Calculated properties

NiAs-type titanium monosulfide (21-30); PBEsol; work function 3.87 eV
Ti4C3Bi (R-3m), (0001) surface; r2SCAN; work function 4.72 eV
Li2Pd2Si (Fddd); r²SCAN+rVV10; density 6.43 g/cm³; energy above competing phases -1 meV/atom; cohesive energy 3.99 eV/atom; states at Fermi level 0.24 per eV per atom
In4SbAs3 (P-43m, No. 215), temperature: 300; HSE06; lattice thermal conductivity along c at 300 K by the Boltzmann equation in HSE06 17.09 W/(m K)
chalcopyrite BeSnAs2 (I-42d); PBEsol, with HSE06's band energies; acoustic phonons' share of the electrons' resistance, to the nearest 5% 0.00 %; momentum relaxation time of electrons 63 fs; electron mobility from full matrix elements, along the best axis 470 cm²/(V s); size of the Seebeck coefficient with 10¹⁸ electrons per cm³, by that model 390 μV/K; electrons' density-of-states mass on HSE06's bands 0.68 mₑ; acoustic phonons' share of the holes' resistance, to the nearest 5% 5 %
Zn3BeS4 (I-42m, No. 121), temperature: 300; r2SCAN; lattice thermal conductivity in its best direction at 300 K by the Boltzmann equation in r2SCAN 19.68 W/(m K); mean lattice thermal conductivity with one isotope of each element at 300 K by the Boltzmann equation in r2SCAN 20.09 W/(m K); share of the heat-carrying phonons' scattering that is by four-phonon collisions at 300 K by the Boltzmann equation in r2SCAN 9.4 %; free path beyond which half of the heat is carried at 300 K by the Boltzmann equation in r2SCAN 249.6 nm; lattice thermal conductivity along a at 300 K by the Boltzmann equation in r2SCAN 18.49 W/(m K); lattice thermal conductivity along b at 300 K by the Boltzmann equation in r2SCAN 18.49 W/(m K)
CsRe3O6F10 (P-1, No. 2); r²SCAN with independent particles and HSE06's gap; Abbe number 32.1; spread of the onset of absorption between polarisations 0.28 eV; electronic permittivity by independent particles 2.93; limiting solar efficiency of a film 500 nm thick 0.0 %; absorption coefficient at 589 nm 0.00 per μm
chalcopyrite BeSnP2; r2SCAN; electronic permittivity by r2SCAN 9.81
hexagonal dysprosium hydroxide; r²SCANh; volume 8.5 Å³/atom; vs experiment: volume = 8.74 Å³/atom (diffraction)
molysite (ferric chloride) (R-3, No. 148); r²SCAN+U+rVV10; volume 23.1 Å³/atom; vs experiment: volume = 23.04 Å³/atom (diffraction)
InCr4Se8 (F-43m, No. 216); r2SCAN; depth of absorption at 30.4 nm by TDDFT 104.6 nm; depth of absorption at 58.4 nm by TDDFT 16.8 nm; reflectance at 30.4 nm by TDDFT 0.10 %; reflectance at 58.4 nm by TDDFT 7.8 %; depth of absorption at 30.4 nm over that at 58.4 nm 6.2
Ca2LaRuO6 (Pc, No. 7); HSE06 (remark: without spin-orbit coupling); complexity factor of the holes in HSE06 1.1; hole mass in HSE06, in the lightest direction 2.85 mₑ; hole mass in HSE06, in the heaviest direction 10.38 mₑ; least vertical distance from the holes' band to the next, near its edge, in HSE06 0.08 eV; assured complexity factor of the holes in HSE06 1.1; assured density-of-states mass of the holes in HSE06 3.60 mₑ
Sr4FeO6 (02-21) (R-3c, No. 167); r2SCAN; surface energy 0.93 J/m2
rock-salt barium oxide (Fm-3m, No. 225); fully quasi-harmonic phonons in HSE06 (with r²SCAN's k-mesh correction); mean linear thermal expansion at 300 K in the full quasi-harmonic approximation by HSE06 19.5 10⁻⁶/K; vs experiment: linear thermal expansion coefficient = 12.8 10⁻⁶/K (NaCl type, mean coefficient on heating, labelled alpha-1000)
BiCdO3 (R3); phonons at Γ and the response to a field (r²SCAN); static permittivity, as AMSET was given it 22.6; polar phonon's effective energy 50 meV
Y2Ir2Ge (C2/c); r2SCAN; net moment 0.00 μB/atom
Fe5Co3 (Im-3m); phonons alone in PBEsol, with the spins held in order, at 300 K; phonon-limited mean free path of electrons at 300 K 54.2 nm; phonon-limited resistivity at 300 K 2.77 μΩ cm
Na4Sn (I4/m); r2SCAN; density 2.42 g/cm³; energy above competing phases 19 meV/atom; cohesive energy 1.70 eV/atom; states at Fermi level 0.17 per eV per atom; vs experiment: Na4Sn (phase not stated): density = 2.315 g/cm³ (298 K)
In3Se2S2 (R-3m, No. 166); r²SCAN+rVV10; spin polarisation of the current, negative for the minority spin 0.00 %; root-mean-square Fermi velocity 8.64 10⁵ m/s; lowest plasma frequency of any direction 1.13 eV; resistivity times mean free path 37.0 10⁻¹⁶ Ω m²; resistivity times mean free path, along the best axis 25.7 10⁻¹⁶ Ω m²; resistivity times mean free path, along the worst axis 302.6 10⁻¹⁶ Ω m²
TaW5 (Cmmm, No. 65); r2SCAN; density 18.81 g/cm³; energy above competing phases -6 meV/atom; cohesive energy 8.04 eV/atom; states at Fermi level 0.34 per eV per atom
La2Pt8As (Amm2, No. 38); r2SCAN; energy of formation -0.94 eV/atom
β-ZrSi (Cmcm); r2SCAN; shear modulus 99 GPa; Young's modulus 243 GPa
wurtzite gallium arsenide (P63mc, No. 186); r2SCAN; largest acousto-optic figure of merit for longitudinal sound 54.57 10⁻¹⁵ s³/kg; largest Brillouin figure n⁷p²/ρv 1292 10⁻⁹ m² s/kg; change of the mean refractive index with pressure -26.24 10⁻³ per GPa; largest stress-optic coefficient 16.93 per TPa
spinel cobalt ferrite, element: O; r²SCAN+U, with a core hole; range of the O 1s binding energies over the sites in r2SCAN+U 0.00 eV